Formula, Symmetry, System, Method, Remark, Result, lab value
LiNbO3-type ZnSnO3, R3c, "Cu substituting for Zn, 1 in 8", PBEsol+U+D3, -, M_tot per cell 1 μ_B; maximum site-projected spin moment 0.596 μ_B, -
ordered Mg0.5Cd0.5GeAs2, I-4, -, SevenNet-0+D3(BJ) (machine-learned potential), -, vt (polycrystal) 1.653 km/s; Debye temperature from elastic constants 190.6 K, -
hcp K, -, "(0001) facet, 15.6 Å thick film", GGA-PBE, -, γ_surf 0.11 J/m^2, "K (bcc, Im-3m): mean surface energy = 0.149 J/m²"
Fe3Ga, -, "(110) film, about 8 Å thick, with Ru for the outermost Fe", revPBE, -, electronic density of states near the Fermi level (within about 0.2 eV) 0.963 states/eV per atom; spin polarization ratio near the Fermi energy -1.89 %; maximum site-projected spin moment 2.318 μ_B, -
wurtzite CdSe, P63mc, "(10-10) surface, 15.2 Å film", WC, doubtful: it includes the strain energy of another functional's geometry, γ_surf 0.36 J/m^2, -
ordered Sc0.5Al0.5N, Pna2_1, "neutral V_N defect (site 2 of 2), 32-atom supercell, elemental reference states", r2SCAN meta-GGA, -, formation enthalpy 5.17 eV, -
bcc In, -, "(001) facet, 5.6 Å thick film", LDA+SOC, -, calculated bandgap energy 0.00 eV, "bulk In (I4/mmm): band gap = 0 eV (a metal, no gap)"
B1 N1, Fmm2, -, rev-vdW-DF2, -, volume 8.9 Å³/atom, B1 N1 (F-43m): volume = 5.91 Å³/atom (diffraction)
C1 Hf2 Si1, Pmn2_1, "(100) facet, 8.0 Å thick film", GGA-PBEsol, -, average nearest-neighbor distance 2.259 angstrom; extent of the slab's atomic coordinates along the surface normal 7.354 angstrom; shortest interatomic contact 2.071 angstrom, -
Al1 Sb1, R-3m, "2D sheet, 2 monolayers", optB88-vdW, -, calculated bandgap energy 0.00 eV, "bulk Al1 Sb1 (phase not stated): band gap = 1.6 eV (indirect, approximate absorption edge, optical absorption)"
CsNiCl3, P63/mmc, "Cu substituting for Ni, 25% Cu", GGA-PBE, -, M_tot per cell 7 μ_B; maximum site-projected spin moment 1.465 μ_B, -
Cu2 La1 Si2, I4/mmm, "As_Si defect, 1 out of 10", PW91, doubtful: it includes the strain energy of another functional's geometry, substitution energy E_sub -0.31 eV, -